Computed values

According to DFT-PBEsol, rock-salt TiN (space group Fm-3m) has an energy of formation of -1.94 eV per atom. Experiment gives it a formation enthalpy of -336.4 kJ/mol (cubic, 298 K).

At the revPBE+D3(BJ) level, ordered AlSe$_{0.5}$S$_{0.5}$ (space group P$\bar{6}$m2) shows a mean electron mass of 0.83 electron masses.

According to DFT (LDA), cobalt boride (Co$_2$B) (space group I4/mcm) (+3% biaxial strain in the (001) plane, other dimensions held) has a mean distance to the nearest neighbour of 2.110 Å, a shortest distance from Co to its first shell of neighbours of 2.137 Å and a longest distance from Co to its first shell of neighbours of 2.650 Å.

At the DFT-PBEsol level, tantalum vanadium oxide (TaVO$_4$) (space group Cmmm) shows a volume of 10.9 Å³ per atom.

At the rev-vdW-DF2 level, beryllium lead fluoride (BePbF$_4$) (space group Pnma) (remark: doubtful) shows a hole mass (harmonic mean over directions) of 2.213 m_e.

According to SCAN, WMo (space group Cmmm) has an energy of formation of -0.01 eV per atom.

At the DFT-PBE level, ordered Nb$_{0.25}$Ta$_{0.75}$Si (space group Pmm2) shows an energy of formation of -0.30 eV per atom.

According to DFT (LDA), ReIrCu2N6 (space group R-3) (at 16 GPa) has a density of states within about 0.2 eV of the Fermi level of 0.552 states/eV per atom.

At the optB88-vdW level, cadmium selenide (CdSe) (space group F$\bar{4}$3m) (on the lattice of CdS) shows a Poisson's ratio (Hill average) of 0.464. Experimentally, unstrained CdSe (P63mc) has a Poisson's ratio of 0.38 (polycrystal, 295 K, from pulse-echo speeds of sound).

According to DFT-PBE, Ag$_3$Cu$_2$NiSn$_2$ intermetallic (space group Pm) (+4.5% biaxial strain in the (001) plane, other dimensions held) has a density of states within about 0.2 eV of the Fermi level of 0.379 states/eV per atom.

According to DFT-PBEsol, strontium niobium tin oxide (Sr$_2$NbSnO$_6$) (space group P4/mmm) has a volume of 13.4 Å³ per atom.

At the DFT-PBE level, LaLuO3 (space group R-3c) shows a volume of 15.1 Å³ per atom.

According to BLYP+D3, KGe$_3$P$_3$ (space group Pmc2$_1$) has a volume of 26.4 Å³ per atom.

At the DFT-PBE level, MnFe$_4$Ni$_{11}$ intermetallic (space group Cm) (+1.2% biaxial strain in the (010) plane) shows a volume of 11.4 Å³ per atom.

According to DFT-PBE, HgSn$_2$SeTe$_2$ (space group P$\bar{3}$m1) has a calculated band gap of 0.00 eV.

At the revPBE level, GeO$_2$ (space group C222$_1$) shows a calculated band gap of 3.02 eV. Experimentally, GeO2 (rutile, P42/mnm) has a band gap of 4.68 eV (10 K, optical absorption).

According to r²SCAN+D3(BJ)-ATM, ordered ZnS$_{0.6}$Se$_{0.4}$ (space group R3m) (at 3 GPa) has a hole mass (harmonic mean over directions) of 0.392 m_e.

According to PET-OMAD-S (machine-learned potential), GeSc$_2$Te$_4$ (space group I$\bar{4}$m2) has a volume of 28.0 Å³ per atom.

At the PET-OMAD-S (machine-learned potential) level, In2GaAlAs4 (space group Pmm2) (on the lattice of In2GaAlSb4) shows a lowest optical phonon at the zone centre (negative if imaginary) of 56.13 cm⁻¹.

According to MACE-MPA-0 (machine-learned potential), rubidium lanthanum manganese arsenide (RbLaMn$_4$As$_4$) (space group C2/m) has a bulk modulus of 63 GPa.

At the PET-MAD-S 1.6 (machine-learned potential) level, Ge3C (space group P3m1) shows a bulk modulus of 95 GPa.

At the PBE+D3(BJ) level, titanium platinum selenide (Ti$_2$Pt$_3$Se$_{10}$) (space group P$\bar{3}$m1) (+1.2% biaxial strain in the (0001) plane) shows a volume of 20.8 Å³ per atom.

At the DFT-PBE level, niobium manganese phosphide (Nb$_2$MnP) (space group I$\bar{4}$) shows a net moment of 0.00 μB per atom.

According to DFT (LDA), GeSi7 (space group Pm) has a volume of 20.0 Å³ per atom.